First-principles data

We ran r2SCAN on C$_{8}$H$_{6}$CrS$_{4}$ in P$\bar{1}$, #2 (remark: doubtful: it includes the strain energy of another functional's geometry) and found that its formation energy per atom is 0.24 eV/atom. When Cd2Hg4S3Se3 in P3m1 (+1.2% biaxial strain in the (0001) plane) is calculated with r2SCAN0, the theoretical E$_{gap}$ is 1.19 eV. When CsVCl$_{6}$ in C2/m, #12 is calculated with LDA+SOC (remark: doubtful: it relaxed to a cell whose proportions differ from the given one's by over 8%), the hole eff. mass (directional harmonic avg.) is 1.253 mₑ and the total energy with respect to the R$\bar{3}$m structure is -1.98 meV atom⁻¹. We ran PBEsol on 6H-SiC and found that its atomic volume is 10.4 Å3/atom. As measured, it has a volume of 10.36 Å³/atom (6-layer polytype, diffraction). We ran r2SCAN on HfZr3Si2Ge2 in Pm and found that its mass density is 7.526 g/cm³, its average nearest-neighbour interatomic distance is 2.638 Å, its lattice parameter along the a axis is 5.333 Å, its b-axis lattice constant is 3.837 Å, its c lattice constant is 7.047 Å and its β angle of the conventional unit cell is 90.11 °. When Zr2Ti2Cr3N7 in R3m is calculated with PBEsol, the formation energy per atom is -1.27 eV/atom. When IrAlO$_{4}$ in P$\bar{4}$2$_{1}$m, #113 is calculated with TM, the near-Fermi-level density of states (DOS, window half-width ≈ 0.4 eV) is 0.356 states/eV per atom. When NbW8 in I4/mmm (-3% biaxial strain in the (001) plane) is calculated with GFN1-xTB (tight binding), the strain-induced change in total energy is 39.70 meV atom⁻¹ and the average in-plane normal stress (+ tensile, − compressive) is -12.52 GPa. We ran LDA on TaNb$_{2}$Ni$_{2}$Al$_{7}$ in Cm, #8 and found that its near-Fermi-level density of states (DOS, window half-width ≈ 0.4 eV) is 0.614 states/eV per atom. We ran LAK on Ag$_{4}$Cu$_{3}$Al in I4/mmm, #139 (at the lattice parameters of Pt$_{4}$Cu$_{3}$Al) and found that its near-Fermi-level density of states (DOS, window half-width ≈ 0.2 eV) is 0.282 states/eV per atom. When R-phase BiFeO$_{3}$ (+2.25% [1$\bar{1}$00]/[0001] shear strain) is calculated with LDA, the theoretical direct band gap is 1.004 eV. When KHgBr$_{3}$ in Pm$\bar{3}$m, #221 is calculated with HSE12s, the near-Fermi-level density of states (DOS, window half-width ≈ 0.2 eV) is 0.084 states/eV per atom, the G$_{H}$ is 9.33 GPa, the isotropic Young's modulus in the Voigt–Reuss–Hill (VRH) scheme is 25.20 GPa, the second-order elastic constant C$_{11}$ is 46.08 GPa, the second-order elastic constant C$_{12}$ is 18.97 GPa and the second-order elastic constant C$_{44}$ is 7.24 GPa. We ran PET-OMat-S (machine-learned potential) on Pt3Co2 in Cmmm (remark: without LO-TO splitting) and found that its highest optical phonon frequency at Γ is 270 1/cm. We ran PBEsol on Cr4CoRh in F-43m and found that its near-Fermi-level density of states (DOS, window half-width ≈ 0.2 eV) is 0.860 states/eV per atom, its G$_{H}$ is 115.0 GPa, its isotropic Young's modulus in the Voigt–Reuss–Hill (VRH) scheme is 301.3 GPa, its second-order elastic constant C$_{11}$ is 398.6 GPa, its second-order elastic constant C$_{12}$ is 196.5 GPa and its second-order elastic constant C$_{44}$ is 125.4 GPa. We ran PBEsol on Mg$_{3}$Y$_{3}$Au$_{2}$Cu in P$\bar{6}$2m, #189 ((11$\bar{2}$0)-plane biaxial strain: -1.2%) and found that its atomic volume is 21.4 Å3/atom. When Fe$_{5}$CoRh$_{2}$ in I4/mmm, #139 is calculated with r2SCAN, the near-Fermi-level density of states (DOS, window half-width ≈ 0.2 eV) is 0.270 states/eV per atom, the spin polarization near the Fermi level is -8.04 % and the largest local magnetic moment (spin contribution) is 3.203 μ_B. We ran PBEsol on NiSn in C2/m, #12 and found that its atomic volume is 16.2 Å3/atom. As measured, NiSn (P63/mmc) has a volume of 18.18 Å³/atom (diffraction). When Co$_{3}$Pt$_{4}$Cu$_{5}$ in P3m1, #156 is calculated with PBEsol, the near-Fermi-level density of states (DOS, window half-width ≈ 0.4 eV) is 0.751 states/eV per atom, the spin polarization near the Fermi level is -33.05 % and the largest local magnetic moment (spin contribution) is 1.836 μ_B. We ran PBEsol on BAl$_{4}$P$_{4}$As in R3m, #160 and found that its atomic volume is 19.2 Å3/atom. When alpha-WB in I41/amd (-0.5% biaxial strain in the (110) plane) is calculated with PBEsol, the near-Fermi-level density of states (DOS, window half-width ≈ 0.2 eV) is 0.293 states/eV per atom, the strain-induced change in total energy is 1.288 meV atom⁻¹ and the average in-plane normal stress (+ tensile, − compressive) is -3.951 GPa. We ran MACE-MPA-0 (machine-learned potential) on PbNiO$_{3}$ in Pm$\bar{3}$m, #221 and found that its aggregate compressional wave velocity V$_{P}$ is 4.929 km/s, its polycrystalline transverse sound velocity is 2.649 km/s and its Debye temperature derived from elastic moduli is 386.3 K. We ran PBEsol on MnCu$_{2}$Pt$_{2}$Pd$_{4}$ in Imm2, #44 and found that its atomic volume is 13.9 Å3/atom. We ran TASK on BaSrCl$_{4}$ in P4/mmm, #123 ((110)-plane biaxial strain: +0.8%) and found that its hole eff. mass (directional harmonic avg.) is 1.245 mₑ. When HfCo$_{2}$Ga in Pm$\bar{3}$m, #221 is calculated with LDA, the theoretical E$_{gap}$ is 0.00 eV. We ran PET-OMat-S (machine-learned potential) on Sc$_{2}$MnNi$_{3}$ in Cmmm, #65 and found that its min. optical phonon freq. at Γ (imag. as negative) is 87.52 1/cm. We ran r2SCAN on ZrTi3Ge2 in Fmm2 (+0.8% uniaxial strain along [100]) and found that its atomic volume is 17.2 Å3/atom. When SnPb6Si in Amm2 is calculated with PBEsol, the theoretical E$_{gap}$ is 0.00 eV. When Sr6AgIn in I4/mmm (-1.5% uniaxial strain along [110]) is calculated with MACE-MPA-0 (machine-learned potential), the atomic volume is 43.2 Å3/atom. We ran vdW-DF-C09 on Cs2WBr4I2 in I4/mmm (remark: doubtful: it includes the strain energy of another functional's geometry) and found that its formation energy per atom is -1.39 eV/atom. When FeIr$_{4}$ in C2/m, #12 is calculated with HSE06, the theoretical E$_{gap}$ is 0.00 eV. When PbHfO$_{3}$ in P4mm, #99 is calculated with HSE06@PBE, the theoretical E$_{gap}$ is 3.27 eV. In the lab, PbHfO3 (perovskite, Pbam) shows a band gap of 3.4 eV (optical measurement). We ran HSE06 on Ni2ZnSi2 in C2/m and found that its near-Fermi-level density of states (DOS, window half-width ≈ 0.2 eV) is 0.244 states/eV per atom.